Calculated properties

Q: What does DFT (PBEsol) give for Al4GaInP6 (space group C222) (+1.5% [010] uniaxial strain)?
A: The distance from indium to the furthest atom in its first coordination sphere is 2.517 Å and the average Poisson strain is -0.496 %.

Q: What does SevenNet-0 (machine-learned potential) give for α-cristobalite germanium oxide?
A: The atomic volume is 16 A^3/atom.
In experiments on GeO2 (P42/mnm), the volume is 9.21 Å³/atom (diffraction).

Task: estimate the PET-MAD-S 1.6+D3(BJ) (machine-learned potential) result for AlB$_7$N$_4$P$_4$ (space group Pmm2).
Answer: atomic volume 12 A^3/atom

Q: What does rev-vdW-DF2 give for CaHfAu2Sn4 (space group P4/mmm)?
A: The atomic volume is 23 A^3/atom.

Q: What does DFT (PBEsol) give for wurtzite aluminium antimonide (-0.5% biaxial strain in the (11-20) plane)?
A: The calculated energy gap is 0.9 eV.
As measured, unstrained AlSb (sphalerite, F-43m) has a band gap of 1.6 eV (298 K).

Task: estimate the CHGNet 0.3.0 (machine-learned potential) result for PbSnS2 (space group Pmm2) (remark: doubtful; without LO-TO splitting).
Answer: top zone-centre optical mode 110 cm^-1

Task: estimate the MS2 result for Ti$_2$VTa$_2$C$_5$ (space group R$\bar{3}$m) (-1.5% biaxial strain in the (0001) plane).
Answer: electronic density of states near the Fermi level (within about 0.2 eV) 0.309 states/eV per atom

Q: What does HSE06@PBE give for Cd3HgTe4 (space group P-43m)?
A: The calculated energy gap is 1.2 eV.
Experiment gives Cd0.75Hg0.25Te (alloy, F-43m) an optical gap of 1.03 eV (film, electrodeposited, annealed at 300 C, optical absorption).

Q: What does PET-MAD-S 1.6 (machine-learned potential) give for CdZn$_3$S$_4$ (space group P3m1)?
A: The G$_{Hill}$ is 26.86 GPa, the VRH-averaged elastic modulus E is 71.40 GPa, the C$_{11}$ is 105.6 GPa, the C$_{12}$ is 52.47 GPa, the C$_{13}$ is 44.46 GPa and the C$_{33}$ is 134.1 GPa.

Task: estimate the DFT-LDA result for InO7ScSiTi (space group P1, triclinic) (at the lattice parameters of ScInGeSiO7).
Answer: calculated direct band gap 3.448 eV

Task: estimate the revPBE result for dinickel germanide (Ni$_2$Ge) (space group P6$_3$/mmc) (on the lattice of Ni2Si).
Answer: total magnetic moment per atom 0.0 μB/atom

Task: estimate the PET-MAD-S 1.6+D3(BJ) (machine-learned potential) result for magnesium zirconium trioxide (MgZrO$_3$) (space group I4/mcm).
Answer: atomic volume 12 A^3/atom

Task: estimate the WC result for AlBN$_2$ (space group R3m) (-1% biaxial strain in the (0001) plane).
Answer: electron band mass 0.42 m_e

Q: What does EAM (force field) give for CoAl$_3$ (space group P4/mmm)?
A: The min. optical phonon freq. at Γ (imag. as negative) is 148.5 cm^-1.

Task: estimate the DFT (PBE) result for IrNi$_3$Si$_8$ (space group Cmmm).
Answer: D$_{calc}$ 5.867 g/cm³, mean NN distance 2.369 Å, lattice parameter a 7.828 Å, cell parameter along the b axis 10.95 Å, c-axis lattice parameter 3.915 Å and average of the 8 shortest interatomic distances from the Ir site 2.439 Å

Q: What does DFT (r2SCAN) give for YLiOSe (space group P3m1)?
A: The enthalpy of formation is -2.4 eV/atom.